At the PBEsol level, lisitsynite (KBSi2O6) (+3% uniaxial strain along [001]) shows a conduction-band effective mass of 0.52 mₑ.
According to PET-MAD-S 1.6 (machine-learned potential), Na4SSe (P4/mmm) (+2% biaxial strain in the (001) plane, other dimensions held) has a strain energy Es of 3.766 meV/atom and an average of the two in-plane principal stresses (tension taken as positive) of 1.190 GPa.
At the CHGNet 0.3.0 (machine-learned potential) level, CdPbSSe (R3m) shows an atomic volume of 25.3 Å³ per atom.
At the r²SCAN level, tetragonal BaCaTi2O6 (P4/mmm) (on the lattice of SrCaTi2O6) shows a calculated energy gap of 2.23 eV.
According to LDA, trigonal PdTe2 (P-3m1) has a density of electronic states g(E) within roughly 0.2 eV on either side of the Fermi level of 0.488 states/eV per atom and an average Fermi velocity of 6.387 10⁵ m/s.
At the LDA level, ScInAlN3 (P3m1) shows a calculated smallest direct gap of 2.126 eV.
At the PBEsol level, 4H diamond (C) (P63/mmc) (-0.8% uniaxial strain along [0001]) shows an a-axis length of 2.508 Å, a cell parameter along the c axis of 8.205 Å, a mass density of 3.570 g/cm³, a mean nearest-neighbour distance of 1.531 Å, a minimum distance from C to its nearest neighbors of 1.526 Å and a longest C–X distance (X = first-shell neighbor) of 1.551 Å. As measured, unstrained C (lonsdaleite, P63/mmc) has a density of 3.51 g/cm³.
According to PBE, LaScSi2O7 (C2) (at 12 GPa) has a calculated energy gap of 4.96 eV.
At the MS2 level, orthorhombic GdScO3 (Pmm2) shows a magnetic moment per atom of 1.40 μ_B/atom.
At the PBEsol level, ilmenite-type CoMnO3 (+3% uniaxial strain along [0001], other dimensions held) shows a density of electronic states g(E) within roughly 0.2 eV on either side of the Fermi level of 0.556 states/eV per atom, a maximum local spin moment of 2.592 μB, a strain energy Es of 7.163 meV/atom and a uniaxial stress (tension positive) of 8.835 GPa.
According to PBEsol, orthorhombic SrCaZr2O6 (Pmm2) has a formation energy of -3.33 eV/atom.
At the HSE06@PBE level, tetragonal In2AlAs3 (I-4m2) (-1.2% biaxial strain in the (110) plane) shows a calculated smallest direct gap of 0.730 eV.
At the MACE-MPA-0 (machine-learned potential) level, monoclinic WGeSi (Cm) (+2% uniaxial strain along [010]) shows a strain energy Es of 8.054 meV/atom and a uniaxial stress (tension positive) of 8.800 GPa.
According to PBEsol, Sn2Ta2O7 (Fd-3m) has an atomic volume of 13.6 Å³ per atom. In experiments on it, the volume is 13.04 Å³/atom (diffraction).
According to PBE, a sheet of Ge2SSe3 (on the lattice of Hf2SSe3) has an electron affinity of 5.94 eV.
At the PBE level, fcc Al shows an elastic stiffness c44 of 35.10 GPa. As measured, it has a C44 of 28.5 GPa (single crystal, 293 K, ultrasonic).
According to r²SCAN+D3(BJ), W4S3Se4Te (P3m1) has an a-axis length of 3.274 Å, a cell parameter along the c axis of 25.96 Å, a mass density of 8.787 g/cm³, a mean nearest-neighbour distance of 2.498 Å, a minimum distance from Se to its nearest neighbors of 2.518 Å and a longest Se–X distance (X = first-shell neighbor) of 2.532 Å.
At the rev-vdW-DF2 level, In2ClI (Amm2) shows an atomic volume of 33.7 Å³ per atom.
According to HSE06, Pb2ZrTiO6 (Pmm2) has a calculated energy gap of 3.57 eV.
At the GLLB-SC level, rhombohedral Mg2PBr (R3m) (-2% biaxial strain in the (11-20) plane) shows a conduction-band effective mass of 0.28 mₑ.
According to PBE, rhombohedral Sn4P3 (R-3m) (+1.5% uniaxial strain along [11-20], other dimensions held) has a mean nearest-neighbour distance of 2.738 Å, a minimum distance from Sn to its nearest neighbors of 2.691 Å and a longest Sn–X distance (X = first-shell neighbor) of 3.004 Å.
At the PET-OMat-S (machine-learned potential) level, Ta2CSi (R-3m) shows an atomic volume of 14.1 Å³ per atom.
According to PET-OMat-S (machine-learned potential), tetragonal LiCrPO4 (I-4) has a Hill shear modulus of 25.87 GPa, a VRH-averaged elastic modulus E of 67.88 GPa, an elastic stiffness c11 of 123.7 GPa, an elastic stiffness c12 of 46.33 GPa, an elastic stiffness c13 of 42.54 GPa and an elastic stiffness c33 of 63.27 GPa.
According to revPBE, CuZnO2 (F-43m) has a density of electronic states g(E) within roughly 0.4 eV on either side of the Fermi level of 0.724 states/eV per atom and an energy relative to the ordered P-4m2 structure of -14.55 meV/atom.